formula & symmetry & case & functional & remark & static k value & measured \\
\hline
tetragonal GeO2 & I4_1/amd, #141 & - & DFT-PBEsol & - & 11.7 & GeO2 (P42/mnm): static permittivity 14.5 (single crystal, in the basal plane, infrared reflectance) \\
rock-salt NaCl & Fm-3m & - & DFT-PBEsol & - & 6.0 & static permittivity 5.62 (static) \\
WS2 & P63/mmc & - & PBE+D3(BJ) & - & 11.7 & - \\
hexagonal MoSe4W & P-6m2, #187 & - & PBE+D3(BJ) & - & 14.0 & - \\
Li6O2BrCl & P4/mmm & 1 + 1 superlattice & DFT-PBEsol & - & 13.5 & - \\
marcasite-type OsP2 & Pnnm, #58 & - & DFT-PBEsol & doubtful & 29.6 & - \\
trigonal MoS2Te2W & P3m1, #156 & periodic 1/1 multilayer & PBE+D3(BJ) & - & 16.7 & - \\
orthorhombic AlGaInN3 & Pmm2, #25 & periodic 1/1 multilayer & DFT-PBE & doubtful & 11.4 & - \\
monoclinic BrIIn2 & C2/m, #12 & periodic 2/2 multilayer & DFT-PBEsol & doubtful & 40.5 & - \\
trigonal CdHgS2Se2Zn2 & P3m1, #156 & periodic 1/1 multilayer & DFT-PBEsol & doubtful & 12.6 & - \\
trigonal Cu2GaO4Sc & P-3m1, #164 & periodic 1/1 multilayer & DFT-PBEsol & - & 12.0 & - \\
tetragonal AgCl2Na & P4/mmm, #123 & periodic 1/1 multilayer & DFT-PBEsol & - & 9.5 & - \\
orthorhombic IIn & Cmcm, #63 & - & DFT-PBEsol & doubtful & 41.1 & static permittivity 25.7 \\
anatase HfO2 & I4_1/amd, #141 & - & DFT-PBE & - & 13.4 & HfO2 (phase not stated): static permittivity 25 (gate dielectric) \\
rhombohedral AlGaIn2O6 & R3, #146 & periodic 1/1 multilayer & DFT-PBE & - & 14.9 & - \\